Relaxed structures from a DFT study of C on Hf's site in HfS2 (P-3m1)

They can include metastable forms and reference structures, such as a clean host or a free molecule. Learned potentials proposed many of the starting structures, and made any amorphous part.

A periodic cell (CHf35S72, charge -1, atomic moments summing to 0.6 μB), relaxed in r2SCAN+rVV10:
108
Lattice="10.8913 -6.2881 -5.8801 0 12.5762 -5.8801 10.8913 6.2881 5.8801" pbc="T T T"
S 10.972 -2.114 -7.322
S 9.081 1.039 -7.306
S 12.71 1.04 -7.318
S 7.256 4.195 -7.305
S 10.892 4.191 -7.32
S 14.517 4.204 -7.328
S 5.437 7.345 -7.308
S 9.074 7.341 -7.32
S 12.708 7.341 -7.309
S 16.33 7.347 -7.314
S 7.254 10.49 -7.317
S 10.896 10.474 -7.328
S 14.522 10.472 -7.317
S 18.127 10.468 -7.345
S 3.654 10.561 -7.318
Hf 10.874 -0.029 -5.881
Hf 5.446 3.148 -5.87
Hf 9.079 3.146 -5.885
Hf 12.707 3.14 -5.894
Hf 7.261 6.296 -5.883
Hf 10.896 6.293 -5.887
Hf 14.535 6.302 -5.877
Hf 5.412 9.43 -5.881
Hf 9.07 9.438 -5.894
Hf 12.722 9.443 -5.877
Hf 16.368 9.456 -5.857
Hf 20.011 9.56 -5.894
Hf 18.281 12.555 -5.894
Hf 12.783 -3.084 -5.839
Hf 7.285 -0.031 -5.843
Hf 3.615 6.328 -5.842
Hf 3.721 12.617 -5.839
S 11.034 -4.458 -4.554
S 1.656 11.794 -4.552
S 9.105 -1.134 -4.491
S 10.897 2.089 -4.461
S 14.529 2.1 -4.462
S 9.078 5.245 -4.453
S 12.703 5.234 -4.46
S 16.335 5.23 -4.46
S 7.258 8.397 -4.457
S 10.883 8.388 -4.459
S 18.152 8.375 -4.454
S 3.57 8.456 -4.489
S 9.083 11.536 -4.462
S 12.696 11.535 -4.458
S 16.326 11.54 -4.453
S 12.726 -1.035 -4.433
S 7.275 2.093 -4.444
S 5.45 5.257 -4.443
S 14.516 8.384 -4.443
S 5.466 11.541 -4.436
S 19.864 11.472 -4.438
S 9.085 1.059 -1.453
S 19.871 1.073 -1.533
S 7.291 4.213 -1.452
S 18.132 4.22 -1.478
S 5.456 7.34 -1.454
S 12.717 13.598 -1.473
S 10.864 16.677 -1.531
S 5.455 1.076 -1.436
S 12.709 1.057 -1.443
S 16.316 1.052 -1.444
S 3.655 4.189 -1.437
S 10.91 4.204 -1.443
S 14.535 4.201 -1.437
S 16.359 7.34 -1.414
S 9.093 7.351 -1.442
S 12.727 7.351 -1.423
S 7.267 10.48 -1.443
S 10.904 10.492 -1.435
S 14.534 10.503 -1.414
S 9.067 13.61 -1.444
S 1.603 0.928 -1.2
Hf 19.942 3.032 -0.215
Hf 12.594 15.76 -0.21
Hf 7.303 0.006 -0.021
Hf 10.922 0.002 -0.022
Hf 14.575 -0.008 -0.014
Hf 12.724 3.144 -0.011
Hf 16.358 3.109 -0.021
Hf 5.503 3.183 -0.002
Hf 9.105 3.156 -0.013
Hf 3.653 6.322 -0.021
Hf 7.281 6.312 -0.013
Hf 10.908 6.301 -0.003
Hf 14.549 6.284 0
Hf 5.46 9.459 -0.023
Hf 9.082 9.453 -0.01
Hf 12.714 9.463 0.001
Hf 7.281 12.63 -0.014
Hf 10.867 12.617 -0.019
C 0.998 0.582 0.414
S 7.293 2.107 1.421
S 10.904 2.097 1.415
S 14.538 2.101 1.424
S 18.213 2.116 1.39
S 9.084 5.248 1.416
S 12.715 5.248 1.428
S 16.349 5.226 1.435
S 5.468 5.268 1.423
S 7.265 8.398 1.415
S 10.9 8.392 1.428
S 14.52 8.385 1.444
S 9.087 11.542 1.427
S 12.698 11.551 1.436
S 10.935 14.72 1.393
S 3.706 2.143 1.451

A periodic cell (CHf17S36), relaxed in r2SCAN+rVV10 with forces of up to 0.13 eV/Å left:
54
Lattice="10.8913 0 0 5.4457 9.4321 0 0 0 11.7602" pbc="T T T"
Hf 5.446 3.144 0.07
Hf 10.885 6.285 0.179
C 0.005 0.008 1.278
S 10.892 1.728 1.376
S 3.625 2.096 1.448
S 7.272 2.099 1.449
S 9.005 5.2 1.418
S 12.774 5.2 1.419
S 5.45 5.252 1.447
S 10.891 8.464 1.423
S 6.937 8.573 1.377
S 14.85 8.578 1.374
S 3.626 4.194 4.45
S 7.268 4.193 4.449
S 10.894 4.184 4.441
S 9.072 7.339 4.442
S 12.714 7.339 4.44
S 1.81 1.042 4.459
S 5.447 1.04 4.45
S 9.085 1.042 4.457
S 5.448 7.344 4.457
Hf 3.632 -0.001 5.889
Hf 1.816 3.142 5.887
Hf 5.447 3.143 5.87
Hf 9.078 3.142 5.885
Hf 3.631 6.287 5.885
Hf 7.263 6.286 5.885
Hf 10.892 6.287 5.868
Hf 5.446 9.431 5.92
Hf 12.707 9.431 5.888
S 3.634 2.095 7.311
S 7.259 2.096 7.309
S 10.892 2.103 7.326
S 5.447 5.236 7.309
S 9.085 5.242 7.314
S 12.701 5.243 7.315
S 7.269 8.377 7.324
S 10.893 8.374 7.318
S 14.515 8.377 7.325
S 1.922 1.108 10.279
S 5.45 1.1 10.306
S 8.962 1.111 10.267
S 3.676 4.174 10.305
S 7.221 4.173 10.304
S 5.443 7.209 10.265
S 10.893 4.196 10.407
S 9.08 7.339 10.41
S 12.703 7.338 10.413
Hf 3.616 0.09 11.648
Hf 1.886 3.085 11.64
Hf 9.01 3.077 11.64
Hf 7.167 6.272 11.642
Hf 7.287 0.085 11.658
Hf 3.717 6.272 11.655

A periodic cell (CHf35S72), relaxed in r2SCAN+rVV10:
108
Lattice="10.8913 -6.2881 -5.8801 0 12.5762 -5.8801 10.8913 6.2881 5.8801" pbc="T T T"
C 10.891 6.29 -10.561
S 10.892 -2.131 -7.295
S 9.085 1.028 -7.278
S 12.697 1.026 -7.28
S 7.266 4.2 -7.303
S 10.893 4.189 -7.305
S 14.516 4.197 -7.304
S 9.075 7.338 -7.307
S 12.711 7.337 -7.308
S 5.433 7.359 -7.277
S 16.351 7.357 -7.278
S 3.602 10.497 -7.291
S 7.236 10.482 -7.278
S 10.889 10.473 -7.302
S 14.544 10.483 -7.276
S 18.184 10.498 -7.292
Hf 9.083 3.136 -5.87
Hf 12.701 3.132 -5.871
Hf 7.257 6.304 -5.869
Hf 10.893 6.29 -5.858
Hf 14.528 6.301 -5.87
Hf 9.059 9.43 -5.869
Hf 12.72 9.428 -5.869
Hf 10.892 -0.053 -5.821
Hf 7.28 -0.002 -5.835
Hf 14.503 0 -5.835
Hf 3.64 6.308 -5.833
Hf 18.145 6.306 -5.834
Hf 5.401 9.459 -5.814
Hf 16.384 9.459 -5.819
Hf 7.25 12.56 -5.835
Hf 14.534 12.563 -5.835
S 10.891 -4.564 -4.577
S 1.493 11.716 -4.571
S 20.29 11.715 -4.573
S 9.074 -1.145 -4.46
S 12.71 -1.144 -4.459
S 3.547 8.432 -4.457
S 18.238 8.43 -4.458
S 5.364 11.579 -4.457
S 16.42 11.581 -4.458
S 7.263 2.101 -4.435
S 10.89 2.089 -4.432
S 14.523 2.103 -4.435
S 5.454 5.237 -4.436
S 9.079 5.243 -4.441
S 12.707 5.24 -4.441
S 16.332 5.239 -4.434
S 7.252 8.389 -4.424
S 10.89 8.384 -4.44
S 14.53 8.389 -4.429
S 9.083 11.525 -4.436
S 12.704 11.524 -4.437
S 1.935 1.115 -1.552
S 19.849 1.116 -1.555
S 10.893 16.634 -1.551
S 5.511 1.088 -1.455
S 16.273 1.089 -1.457
S 3.698 4.23 -1.456
S 18.085 4.229 -1.458
S 9.076 13.549 -1.456
S 12.705 13.549 -1.454
S 9.061 1.038 -1.416
S 12.723 1.039 -1.418
S 7.275 4.201 -1.43
S 10.892 4.19 -1.436
S 14.509 4.201 -1.431
S 5.429 7.33 -1.417
S 9.075 7.338 -1.436
S 12.709 7.339 -1.435
S 16.355 7.329 -1.418
S 7.26 10.499 -1.416
S 10.891 10.466 -1.43
S 14.525 10.5 -1.414
Hf 3.621 0.12 -0.171
Hf 18.163 0.121 -0.173
Hf 1.915 3.076 -0.175
Hf 19.868 3.075 -0.176
Hf 9.185 15.669 -0.173
Hf 12.599 15.67 -0.171
Hf 10.893 0.006 -0.008
Hf 9.089 3.143 0.003
Hf 12.694 3.143 0.002
Hf 5.486 3.168 0.022
Hf 16.297 3.167 0.02
Hf 7.265 6.302 0.002
Hf 10.892 6.289 0.004
Hf 14.519 6.3 0.002
Hf 5.449 9.432 -0.008
Hf 9.068 9.423 0.003
Hf 12.714 9.424 0.004
Hf 16.335 9.429 -0.007
Hf 10.889 12.531 0.022
S 3.634 2.1 1.399
S 10.892 2.093 1.436
S 18.149 2.1 1.398
S 9.081 5.244 1.428
S 12.703 5.244 1.428
S 7.256 8.389 1.436
S 10.892 8.378 1.429
S 14.527 8.387 1.435
S 10.892 14.669 1.399
S 7.273 2.104 1.453
S 14.511 2.106 1.454
S 5.458 5.249 1.453
S 16.326 5.246 1.453
S 9.075 11.515 1.454
S 12.706 11.518 1.453

A periodic cell (CHf17S36, charge +2), relaxed in r2SCAN+rVV10 with forces of up to 0.15 eV/Å left:
54
Lattice="10.8913 0 0 5.4457 9.4321 0 0 0 11.7602" pbc="T T T"
Hf 2.056 3.306 0.008
Hf 5.494 3.191 0.086
Hf 7.413 6.224 0.08
Hf 14.58 6.4 0.137
Hf 9.226 9.426 0.058
C 6.14 9.109 0.192
S 10.343 0.579 1.192
S 7.34 2.085 1.32
S 9.148 5.092 1.352
S 7.304 8.398 1.444
S 10.982 8.376 1.4
S 3.68 2.142 1.488
S 5.501 5.282 1.48
S 12.774 5.28 1.497
S 14.329 8.588 1.563
S 1.806 1.08 4.426
S 5.436 1.077 4.418
S 9.075 1.083 4.433
S 3.618 4.226 4.421
S 7.255 4.227 4.419
S 10.889 4.216 4.415
S 5.436 7.37 4.427
S 9.067 7.367 4.418
S 12.701 7.36 4.427
Hf 5.433 3.179 5.846
Hf 3.624 0.035 5.864
Hf 7.252 0.028 5.858
Hf 10.89 0.029 5.876
Hf 9.07 3.178 5.857
Hf 12.701 3.173 5.865
Hf 7.253 6.32 5.863
Hf 10.888 6.312 5.858
Hf 14.515 6.317 5.866
S 3.622 2.129 7.306
S 7.241 2.133 7.271
S 10.888 2.13 7.299
S 5.436 5.272 7.306
S 9.072 5.272 7.298
S 12.697 5.266 7.304
S 7.26 8.413 7.308
S 10.884 8.409 7.295
S 14.514 8.408 7.295
S 8.789 1.151 9.967
S 5.303 1.143 10.271
S 7.171 4.289 10.254
S 9.117 7.349 10.342
S 12.788 7.267 10.31
S 11.012 4.059 10.427
S 3.691 4.325 10.36
S 1.524 0.896 10.836
S 5.532 7.823 10.778
Hf 8.941 3.025 11.409
Hf 7.249 0.067 11.46
Hf 10.921 6.283 11.732

A periodic cell (CHf17S36, charge +1, atomic moments summing to 0.6 μB), relaxed in r2SCAN+rVV10 with forces of up to 0.15 eV/Å left:
54
Lattice="10.8913 0 0 5.4457 9.4321 0 0 0 11.7602" pbc="T T T"
Hf 3.587 0.054 0.14
Hf 9.048 3.112 0.118
Hf 5.441 3.196 0.061
Hf 12.791 3.319 0.128
C 1.095 0.613 0.521
S 14.671 8.785 0.833
S 5.4 5.412 1.313
S 9.01 5.207 1.406
S 12.784 5.41 1.382
S 7.025 8.582 1.377
S 11.166 1.861 1.482
S 7.201 2.067 1.465
S 3.701 2.181 1.527
S 10.843 8.338 1.501
S 5.43 1.021 4.437
S 9.063 1.023 4.435
S 3.608 4.164 4.443
S 7.243 4.161 4.436
S 10.876 4.157 4.43
S 5.425 7.32 4.434
S 9.051 7.314 4.431
S 12.696 7.315 4.427
S 1.803 1.025 4.457
Hf 5.428 3.114 5.868
Hf 9.056 3.119 5.873
Hf 12.688 3.119 5.882
Hf 7.239 6.261 5.867
Hf 10.874 6.267 5.86
Hf 14.504 6.264 5.87
Hf 9.062 9.407 5.875
Hf 12.691 9.406 5.868
Hf 16.319 9.409 5.88
S 3.612 2.068 7.316
S 7.246 2.063 7.311
S 10.867 2.071 7.325
S 5.427 5.204 7.29
S 9.062 5.22 7.301
S 12.683 5.22 7.303
S 7.248 8.357 7.303
S 10.875 8.355 7.299
S 14.501 8.361 7.305
S 5.506 7.115 10.04
S 12.554 7.342 10.23
S 5.303 1.116 10.33
S 3.614 4.123 10.284
S 7.356 4.053 10.329
S 9.073 7.437 10.348
S 10.878 4.094 10.421
S 1.59 0.97 10.643
S 9.248 0.575 10.848
Hf 3.688 6.381 11.431
Hf 7.183 6.289 11.515
Hf 10.834 6.274 11.728
Hf 12.424 9.42 11.713

A periodic cell (CHf17S36, charge -1, atomic moments summing to 0.6 μB), relaxed in r2SCAN+rVV10 with forces of up to 0.38 eV/Å left:
54
Lattice="10.8913 0 0 5.4457 9.4321 0 0 0 11.7602" pbc="T T T"
Hf 5.444 3.144 0.032
Hf 10.887 6.287 0.148
C 10.891 0.002 1.262
S 10.89 1.742 1.363
S 3.639 2.103 1.447
S 7.258 2.103 1.445
S 5.448 5.232 1.449
S 9.022 5.209 1.42
S 12.758 5.209 1.426
S 10.89 8.45 1.422
S 6.956 8.562 1.364
S 14.825 8.563 1.383
S 10.894 4.187 4.446
S 9.075 7.338 4.442
S 12.713 7.34 4.444
S 1.814 1.043 4.458
S 5.447 1.041 4.454
S 9.082 1.043 4.46
S 3.629 4.195 4.453
S 7.268 4.197 4.454
S 5.45 7.341 4.459
Hf 1.817 3.138 5.884
Hf 5.448 3.142 5.875
Hf 9.078 3.14 5.883
Hf 3.632 6.29 5.884
Hf 7.264 6.292 5.886
Hf 10.891 6.29 5.869
Hf 5.449 9.43 5.904
Hf 9.077 9.428 5.885
Hf 12.711 9.431 5.888
S 3.636 2.093 7.308
S 7.26 2.096 7.309
S 10.893 2.099 7.319
S 5.449 5.239 7.307
S 9.083 5.243 7.311
S 12.703 5.243 7.309
S 7.266 8.382 7.323
S 10.893 8.378 7.315
S 14.521 8.381 7.322
S 1.915 1.108 10.272
S 5.447 1.074 10.315
S 8.971 1.107 10.262
S 3.652 4.186 10.32
S 7.241 4.185 10.317
S 5.441 7.219 10.266
S 10.895 4.199 10.393
S 9.081 7.337 10.394
S 12.706 7.335 10.397
Hf 3.577 0.071 11.668
Hf 7.321 0.07 11.673
Hf 1.851 3.063 11.67
Hf 9.04 3.057 11.664
Hf 3.722 6.309 11.682
Hf 7.163 6.31 11.672

A periodic cell (CHf35S72, charge -1, atomic moments summing to 0.6 μB), relaxed in r2SCAN+rVV10:
108
Lattice="10.8913 -6.2881 -5.8801 0 12.5762 -5.8801 10.8913 6.2881 5.8801" pbc="T T T"
C 10.891 6.289 -10.574
S 10.891 -2.109 -7.333
S 9.083 1.025 -7.283
S 12.698 1.026 -7.283
S 7.274 4.201 -7.305
S 10.891 4.189 -7.299
S 14.507 4.202 -7.304
S 9.071 7.342 -7.299
S 12.71 7.341 -7.299
S 5.427 7.357 -7.281
S 16.354 7.357 -7.281
S 3.617 10.489 -7.331
S 7.235 10.486 -7.281
S 10.891 10.465 -7.302
S 14.546 10.486 -7.28
S 18.165 10.489 -7.33
Hf 5.452 3.15 -5.883
Hf 9.081 3.126 -5.869
Hf 12.701 3.126 -5.868
Hf 16.329 3.15 -5.883
Hf 7.247 6.302 -5.869
Hf 10.89 6.29 -5.865
Hf 14.534 6.303 -5.868
Hf 9.057 9.439 -5.866
Hf 12.724 9.438 -5.866
Hf 10.891 12.568 -5.884
Hf 10.891 -0.068 -5.834
Hf 7.284 -0.022 -5.841
Hf 14.497 -0.022 -5.841
Hf 3.622 6.322 -5.839
Hf 18.16 6.322 -5.839
Hf 5.387 9.467 -5.832
Hf 16.394 9.466 -5.832
Hf 7.228 12.568 -5.839
Hf 14.553 12.568 -5.839
S 10.891 -4.533 -4.565
S 1.521 11.699 -4.552
S 20.26 11.699 -4.552
S 9.083 -1.147 -4.46
S 12.698 -1.146 -4.46
S 3.549 8.44 -4.457
S 18.232 8.44 -4.457
S 5.355 11.571 -4.458
S 16.427 11.57 -4.457
S 7.262 2.096 -4.435
S 10.891 2.075 -4.435
S 14.519 2.096 -4.435
S 5.446 5.242 -4.435
S 9.071 5.238 -4.445
S 12.71 5.238 -4.444
S 16.335 5.243 -4.435
S 7.242 8.395 -4.433
S 10.891 8.389 -4.442
S 14.539 8.395 -4.433
S 9.075 11.529 -4.434
S 12.706 11.529 -4.434
S 1.917 1.107 -1.561
S 19.865 1.107 -1.56
S 10.89 16.652 -1.555
S 5.484 1.063 -1.451
S 16.296 1.064 -1.451
S 3.663 4.221 -1.453
S 18.118 4.22 -1.453
S 9.069 13.583 -1.451
S 12.712 13.583 -1.451
S 9.062 1.032 -1.417
S 12.719 1.031 -1.417
S 7.268 4.198 -1.438
S 10.891 4.192 -1.438
S 14.514 4.198 -1.438
S 5.425 7.336 -1.416
S 9.073 7.34 -1.436
S 12.708 7.34 -1.437
S 16.356 7.335 -1.416
S 7.252 10.501 -1.416
S 10.891 10.472 -1.437
S 14.528 10.501 -1.416
Hf 3.552 0.081 -0.148
Hf 18.229 0.081 -0.148
Hf 1.847 3.039 -0.149
Hf 19.935 3.039 -0.15
Hf 9.184 15.746 -0.146
Hf 12.598 15.746 -0.146
Hf 5.449 3.147 -0.008
Hf 9.076 3.138 -0.006
Hf 12.705 3.138 -0.006
Hf 16.331 3.147 -0.008
Hf 7.255 6.292 -0.005
Hf 10.891 6.289 0.001
Hf 14.526 6.292 -0.005
Hf 9.069 9.436 -0.004
Hf 12.712 9.436 -0.004
Hf 10.891 12.572 -0.006
S 3.627 2.095 1.394
S 7.259 2.11 1.442
S 10.891 2.089 1.423
S 14.522 2.11 1.442
S 18.154 2.096 1.393
S 5.455 5.232 1.442
S 9.074 5.239 1.422
S 12.707 5.239 1.421
S 16.325 5.233 1.442
S 7.253 8.388 1.426
S 10.891 8.386 1.422
S 14.528 8.388 1.425
S 9.088 11.524 1.443
S 12.693 11.523 1.443
S 10.891 14.675 1.397

A periodic cell (CHf17S36, charge +2), relaxed in HSE06:
54
Lattice="10.8913 0 0 5.4457 9.4321 0 0 0 11.7602" pbc="T T T"
Hf 3.671 0.061 0.087
Hf 5.5 3.128 0.095
Hf 7.415 6.091 0.141
Hf 3.606 6.232 0.112
C 5.456 8.21 0.639
S 11.184 1.743 0.793
S 7.448 2.03 1.315
S 3.62 2.16 1.438
S 9.203 5.062 1.39
S 10.916 8.459 1.402
S 5.468 5.165 1.51
S 12.691 5.281 1.486
S 14.852 8.455 1.457
S 6.91 8.281 1.562
S 1.81 1.073 4.431
S 5.434 1.086 4.427
S 9.082 1.081 4.424
S 3.627 4.226 4.431
S 7.253 4.234 4.437
S 10.887 4.219 4.413
S 9.055 7.375 4.42
S 12.712 7.373 4.413
S 5.445 7.36 4.458
Hf 10.886 6.323 5.843
Hf 3.63 0.034 5.876
Hf 7.255 0.036 5.856
Hf 10.887 0.033 5.884
Hf 5.439 3.179 5.867
Hf 9.071 3.179 5.86
Hf 12.7 3.175 5.858
Hf 7.26 6.319 5.892
Hf 14.513 6.318 5.875
S 3.618 2.132 7.312
S 7.252 2.13 7.291
S 10.889 2.135 7.303
S 5.438 5.275 7.321
S 9.087 5.276 7.302
S 12.692 5.275 7.293
S 7.26 8.422 7.333
S 10.893 8.408 7.299
S 14.509 8.413 7.306
S 8.864 1.079 10.034
S 10.962 4.33 10.212
S 5.288 1.068 10.296
S 3.793 4.304 10.302
S 7.204 4.255 10.287
S 12.79 7.285 10.338
S 8.985 7.4 10.421
S 1.332 1.101 10.818
S 5.494 7.644 10.773
Hf 9.125 3.018 11.41
Hf 7.277 0.076 11.498
Hf 12.807 3.378 11.618
Hf 10.883 6.357 11.729

A periodic cell (CHf17S36, charge +1, net moment 1 μB), relaxed in HSE06:
54
Lattice="10.8913 0 0 5.4457 9.4321 0 0 0 11.7602" pbc="T T T"
Hf 12.641 3.077 0.111
Hf 7.312 6.327 0.138
Hf 8.992 9.415 0.096
Hf 9.137 3.168 0.152
S 14.808 8.552 1.013
S 7.243 2.027 1.397
S 5.375 5.266 1.391
S 12.694 5.318 1.415
S 10.949 8.338 1.412
S 7.292 8.386 1.441
S 3.668 2.118 1.459
S 10.898 2.138 1.464
S 9.103 5.265 1.488
S 1.798 1.082 4.423
S 5.424 1.092 4.438
S 9.052 1.08 4.412
S 3.617 4.216 4.434
S 7.23 4.218 4.434
S 10.876 4.223 4.421
S 5.425 7.363 4.41
S 9.055 7.368 4.42
S 12.69 7.368 4.408
Hf 10.87 0.03 5.843
Hf 3.607 0.028 5.859
Hf 7.24 0.028 5.855
Hf 5.426 3.18 5.888
Hf 9.062 3.176 5.856
Hf 12.683 3.174 5.861
Hf 7.242 6.325 5.859
Hf 10.872 6.318 5.854
Hf 14.502 6.318 5.854
S 3.597 2.118 7.313
S 7.251 2.122 7.306
S 10.87 2.119 7.292
S 5.426 5.287 7.311
S 9.058 5.274 7.29
S 12.686 5.275 7.291
S 7.235 8.417 7.293
S 10.874 8.411 7.292
S 14.5 8.412 7.282
S 9.264 0.77 10.299
S 1.904 1.1 10.307
S 5.408 1.065 10.268
S 3.618 4.145 10.273
S 10.854 4.114 10.335
S 8.995 7.346 10.327
S 12.649 7.308 10.251
S 5.294 7.644 10.298
S 7.317 4.227 10.396
C 15.317 8.849 11.162
Hf 10.869 6.274 11.646
Hf 7.08 0.006 11.673
Hf 5.473 3.16 11.738
Hf 3.542 6.127 11.669

A periodic cell (CHf17S36), relaxed in HSE06:
54
Lattice="10.8913 0 0 5.4457 9.4321 0 0 0 11.7602" pbc="T T T"
Hf 5.447 3.146 0.071
Hf 10.885 6.285 0.186
C 0.005 0.007 1.254
S 10.893 1.723 1.367
S 3.628 2.098 1.45
S 9.002 5.198 1.417
S 12.776 5.198 1.421
S 10.89 8.467 1.424
S 6.934 8.576 1.367
S 14.854 8.579 1.365
S 7.268 2.099 1.451
S 5.449 5.25 1.45
S 10.894 4.183 4.44
S 9.071 7.34 4.44
S 12.715 7.339 4.438
S 1.809 1.041 4.464
S 5.448 1.041 4.452
S 9.086 1.042 4.462
S 3.626 4.193 4.452
S 7.268 4.193 4.451
S 5.448 7.345 4.461
Hf 1.815 3.142 5.887
Hf 5.448 3.143 5.872
Hf 9.079 3.142 5.885
Hf 3.631 6.288 5.885
Hf 7.264 6.287 5.885
Hf 10.892 6.287 5.86
Hf 5.446 9.431 5.925
Hf 9.078 9.43 5.888
Hf 12.708 9.43 5.887
S 3.634 2.095 7.31
S 7.261 2.095 7.309
S 10.892 2.104 7.327
S 5.447 5.238 7.309
S 9.087 5.243 7.309
S 12.699 5.245 7.309
S 7.27 8.377 7.325
S 10.894 8.372 7.311
S 14.515 8.377 7.326
S 1.931 1.114 10.285
S 5.45 1.11 10.299
S 8.953 1.114 10.277
S 3.684 4.17 10.297
S 7.215 4.169 10.297
S 5.44 7.199 10.274
S 10.893 4.191 10.418
S 9.076 7.341 10.421
S 12.705 7.339 10.423
Hf 3.626 0.096 11.649
Hf 1.896 3.091 11.642
Hf 9.001 3.081 11.641
Hf 7.166 6.261 11.643
Hf 7.276 0.09 11.658
Hf 3.715 6.26 11.656

A periodic cell (CHf17S36, charge -1, net moment 1 μB), relaxed in HSE06 with forces of up to 0.15 eV/Å left:
54
Lattice="10.8913 0 0 5.4457 9.4321 0 0 0 11.7602" pbc="T T T"
Hf 14.542 6.397 -0.001
Hf 3.731 0.019 0.065
Hf 1.88 3.207 0.069
Hf 10.835 6.253 0.053
C 0.995 0.582 0.438
S 10.997 1.808 1.334
S 7.072 8.636 1.336
S 7.297 2.108 1.414
S 8.999 5.194 1.352
S 5.474 5.27 1.414
S 3.693 2.129 1.487
S 12.679 5.224 1.474
S 14.392 8.312 1.461
S 10.865 8.365 1.477
S 10.863 4.165 4.448
S 9.043 7.318 4.449
S 1.787 1.029 4.46
S 5.418 1.03 4.456
S 9.056 1.03 4.453
S 3.603 4.171 4.458
S 7.239 4.174 4.457
S 5.423 7.322 4.456
S 12.682 7.317 4.452
Hf 5.423 3.127 5.886
Hf 9.047 3.12 5.888
Hf 12.677 3.123 5.885
Hf 7.229 6.267 5.889
Hf 10.869 6.269 5.872
Hf 14.496 6.275 5.883
Hf 9.049 9.412 5.884
Hf 12.688 9.412 5.88
Hf 16.306 9.412 5.892
S 3.604 2.076 7.321
S 7.234 2.073 7.312
S 10.866 2.077 7.321
S 5.415 5.221 7.313
S 9.055 5.223 7.31
S 12.679 5.221 7.309
S 7.235 8.366 7.319
S 10.865 8.363 7.306
S 14.495 8.364 7.316
S 5.401 1.056 10.336
S 8.945 1.075 10.254
S 3.609 4.152 10.342
S 7.233 4.181 10.268
S 5.403 7.209 10.253
S 12.653 7.307 10.335
S 10.939 4.175 10.353
S 9.086 7.385 10.353
S 1.589 0.917 10.587
Hf 9.034 3.037 11.595
Hf 7.143 6.316 11.599
Hf 5.452 3.151 11.754
Hf 12.81 9.401 11.758

A periodic cell (CHf17S36, charge -2), relaxed in HSE06:
54
Lattice="10.8913 0 0 5.4457 9.4321 0 0 0 11.7602" pbc="T T T"
Hf 14.512 6.364 0.015
Hf 12.771 9.396 0.014
Hf 3.582 0.125 0.141
Hf 1.894 3.023 0.139
Hf 10.827 6.249 0.073
C 1.243 0.727 0.434
S 10.938 1.779 1.3
S 8.985 5.186 1.346
S 7.015 8.602 1.303
S 7.307 2.12 1.398
S 5.489 5.278 1.396
S 12.679 5.18 1.462
S 14.366 8.297 1.47
S 10.828 8.387 1.465
S 3.821 2.2 1.553
S 10.87 4.166 4.449
S 1.79 1.031 4.462
S 5.423 1.034 4.459
S 9.055 1.031 4.453
S 3.606 4.173 4.462
S 7.236 4.171 4.463
S 5.423 7.322 4.454
S 9.046 7.322 4.453
S 12.687 7.318 4.455
Hf 5.418 3.125 5.897
Hf 9.05 3.121 5.889
Hf 12.681 3.126 5.891
Hf 7.229 6.268 5.889
Hf 10.871 6.268 5.872
Hf 14.5 6.272 5.886
Hf 9.054 9.416 5.887
Hf 12.686 9.413 5.882
Hf 16.307 9.412 5.89
S 3.602 2.076 7.329
S 7.238 2.076 7.314
S 10.869 2.076 7.319
S 5.42 5.221 7.317
S 9.055 5.224 7.31
S 12.681 5.223 7.312
S 7.238 8.368 7.316
S 10.867 8.361 7.308
S 14.495 8.364 7.314
S 8.919 1.053 10.239
S 7.259 4.194 10.247
S 5.368 7.196 10.235
S 12.642 7.302 10.34
S 1.565 0.9 10.438
S 5.372 1.034 10.364
S 3.576 4.137 10.368
S 10.969 4.16 10.381
S 9.088 7.421 10.382
Hf 9.07 3.016 11.574
Hf 7.139 6.357 11.572
Hf 5.47 3.163 11.691

A periodic cell (CHf17S36, charge +1, net moment 1 μB), relaxed in HSE06 with forces of up to 0.12 eV/Å left:
54
Lattice="10.8913 0 0 5.4457 9.4321 0 0 0 11.7602" pbc="T T T"
Hf 3.717 0.068 0.045
Hf 1.905 3.204 0.038
Hf 5.446 3.161 0.134
Hf 10.854 6.281 0.167
C 10.888 0.02 1.187
S 10.89 1.729 1.289
S 6.923 8.595 1.277
S 14.853 8.594 1.325
S 8.976 5.198 1.404
S 3.636 2.115 1.535
S 7.282 2.092 1.455
S 5.439 5.289 1.451
S 12.774 5.258 1.465
S 10.93 8.453 1.473
S 10.894 4.181 4.441
S 9.072 7.332 4.435
S 12.713 7.331 4.438
S 1.816 1.032 4.461
S 5.443 1.037 4.459
S 9.083 1.037 4.462
S 3.629 4.182 4.462
S 7.263 4.184 4.456
S 5.453 7.335 4.459
Hf 1.81 3.135 5.889
Hf 5.45 3.135 5.885
Hf 9.08 3.14 5.889
Hf 3.629 6.284 5.887
Hf 7.271 6.28 5.888
Hf 10.89 6.286 5.866
Hf 5.448 9.424 5.92
Hf 9.081 9.412 5.891
Hf 12.705 9.418 5.89
S 3.623 2.077 7.329
S 7.265 2.084 7.313
S 10.891 2.095 7.329
S 5.448 5.234 7.311
S 9.091 5.238 7.319
S 12.696 5.238 7.312
S 7.269 8.371 7.329
S 10.894 8.366 7.323
S 14.517 8.374 7.326
S 8.91 1.132 10.238
S 5.425 7.175 10.229
S 1.968 1.143 10.285
S 5.377 1.123 10.329
S 3.648 4.121 10.327
S 7.171 4.156 10.286
S 10.922 4.184 10.447
S 12.687 7.343 10.423
S 9.075 7.389 10.448
Hf 7.28 0.099 11.642
Hf 8.973 3.105 11.622
Hf 7.16 6.246 11.616
Hf 3.717 6.281 11.633
